First-principles data

| formula | space group | case | theory | remark | result | lab value |
|---|---|---|---|---|---|---|
| Fe2Co | No. 139 | transition: Curie | PBE force theorem, mean field | - | mean-field Curie temperature by the force theorem 2255 K | - |
| CaNi4B | No. 191 | - | PBE | - | bulk modulus 136 GPa | - |
| Eu2MgPd2 | No. 71 | - | PBE | - | largest atomic moment 6.78 μB; magnetisation 1.36 T; size of the spin polarisation at Fermi level 43 %; lead of parallel spins over the best other order 10 meV per magnetic atom | - |
| ZrV2H4 | No. 88 | - | r2SCAN+D4 | - | density 5.69 g/cm³; energy above competing phases 37 meV/atom; states at Fermi level 0.46 per eV per atom | - |
| PbZn2O4 | No. 227 | - | r²SCAN | - | volume 12 Å³/atom | - |
| ScCoBe4 | No. 65 | - | r²SCAN | - | magnetic moment 0.1 μB/atom | - |
| CoNi2CuAl2 | No. 164 | - | r²SCAN | - | magnetic moment 0.0 μB/atom | - |
| Li3IrO4 | No. 65 | - | r²SCAN | - | largest atomic moment 0.76 μB; magnetisation 0.00 T; lead of parallel spins over the best other order -12 meV per magnetic atom | - |
| RbLiLu2S4 | R-3m | - | HSE06 | - | theoretical least direct gap 4.05 eV | - |
| KBF4 | No. 88 | - | r2SCAN+rVV10 | - | volume 13 Å³/atom | KBF4 (Pnma): volume = 11.61 Å³/atom (diffraction) |
| usovite-type Ba2CaCuFe2F14 | - | - | r2SCAN+U | the magnetic order is undecided | largest atomic moment 4.05 μB; magnetisation 0.00 T; lead of parallel spins over the best other order -14 meV per magnetic atom | - |
| Mn2CoNiGe2 | Pmc21 | - | r²SCAN | - | theoretical band gap 0.0 eV | - |
| CuAl | R3 | - | r²SCAN | - | formation energy -0.2 eV/atom | CuAl (C2/m): formation enthalpy = -9.8 kcal/mol (298 K) |
| Sr2ScReO6 | P21/c | - | r²SCAN | - | magnetic moment 0.0 μB/atom | - |
| LiLu5Ti2O12 | P-1 | - | r2SCANh | - | theoretical band gap 4.6 eV | - |
| WMn3B4 | No. 6 | - | r²SCAN | - | density 8.98 g/cm³; energy above competing phases 16 meV/atom; cohesive energy 5.74 eV/atom; states at Fermi level 0.23 per eV per atom | - |
| SrMg2Cu3As3 | No. 129 | - | HSE06 | - | magnetic moment 0.0 μB/atom | - |
| Ba2CrRuO6 | No. 186 | - | r2SCAN+U | - | density 6.50 g/cm³; energy above competing phases -40 meV/atom | - |
| Pt2TiSi | No. 63 | spin polarization neglected | r²SCAN | - | volume 15 Å³/atom | - |
| RbMg3Co2In6 | No. 191 | - | r²SCAN | - | formation energy -0.1 eV/atom | - |
| Mn3Rh5Sb2 | R-3m | - | r²SCAN | - | density 10.08 g/cm³; energy above competing phases 23 meV/atom; cohesive energy 4.70 eV/atom; states at Fermi level 0.30 per eV per atom | - |
| AuSbTe | No. 186 | spin polarization neglected | r2SCAN+rVV10 | - | density 9.68 g/cm³; cohesive energy 3.07 eV/atom; states at Fermi level 0.43 per eV per atom | - |
| Cs2AgVCl6 | No. 164 | - | r2SCAN+rVV10 | - | formation energy -1.8 eV/atom | - |
| phenakite-type Be2GeO4 | - | - | r²SCAN | - | volume 9 Å³/atom | - |